Q: What does EAM (force field) give for TiWMoNi (No. 216)?
A: The bulk modulus is 190 GPa.

Task: estimate the GFN1-xTB (tight binding) result for In6N5P (No. 156).
Answer: bulk modulus 71 GPa

Q: What does GFN1-xTB (tight binding) give for ordered In0.8Al0.2P (No. 160)?
A: The bulk modulus is 68 GPa.

Q: What does PET-MAD-S 1.6 (machine-learned potential) give for V2Al5 (No. 127)?
A: The bulk modulus is 122 GPa.

Q: What does PET-MAD-S 1.6 (machine-learned potential) give for Hf4CN3 (No. 221)?
A: The bulk modulus is 247 GPa.

Task: estimate the PET-OMat-S (machine-learned potential) result for RhCo (No. 187).
Answer: bulk modulus 141 GPa

Task: estimate the GGA-PBEsol result for In2GaAsSb2 (No. 156).
Answer: bulk modulus 49 GPa

Task: estimate the PET-MAD-S 1.6 (machine-learned potential) result for Al6P2As3Sb (No. 8).
Answer: bulk modulus 68 GPa

Q: What does GGA-PBEsol give for Zn3SSeTe (No. 156)?
A: The bulk modulus is 63 GPa.

Task: estimate the GGA-PBEsol result for CdMgZn2O4 (No. 6).
Answer: bulk modulus 126 GPa

Task: estimate the r²SCAN result for ScGaO3 (No. 161).
Answer: bulk modulus 194 GPa

Q: What does PET-OMAD-S (machine-learned potential) give for SnSi2CGe2 (No. 44)?
A: The bulk modulus is 90 GPa.

Q: What does PET-MAD-S 1.6 (machine-learned potential) give for Na2BrF (No. 123)?
A: The bulk modulus is 29 GPa.

Q: What does GGA-PBE give for CaAlGa3O7 (No. 1)?
A: The bulk modulus is 104 GPa.

Q: What does MACE-MPA-0 (machine-learned potential) give for PtPdNi2Ge4 (No. 6)?
A: The bulk modulus is 122 GPa.

Task: estimate the EAM (force field) result for Al3Ag (Pm-3m).
Answer: bulk modulus 96 GPa

Q: What does GFN1-xTB (tight binding) give for CuAu-ordered Ga2AsP (P-4m2)?
A: The bulk modulus is 63 GPa.

Q: What does PET-MAD-S 1.6 (machine-learned potential) give for HfZrTi3N5 (No. 44)?
A: The bulk modulus is 235 GPa.

Measurements on ScN (Fm-3m) find a bulk modulus of 221 GPa (powder, synchrotron XRD in a diamond anvil cell to 53.9 GPa).
Task: estimate the LDA result for cubic ScN.
Answer: bulk modulus 220 GPa

Q: What does PET-OMAD-S (machine-learned potential) give for Cs8Mg4SbAs3I4 (P1)?
A: The bulk modulus is 12 GPa.

Q: What does PBE+D3(BJ) give for H4MgCdO4 (No. 12)?
A: The bulk modulus is 54 GPa.

Q: What does WC give for AlInS3 (No. 161)?
A: The bulk modulus is 87 GPa.

Task: estimate the MACE-MPA-0 (machine-learned potential) result for VW2SiGe5 (No. 8).
Answer: bulk modulus 161 GPa

Q: What does PET-OMat-S (machine-learned potential) give for WTiV2O8 (Pm)?
A: The bulk modulus is 193 GPa.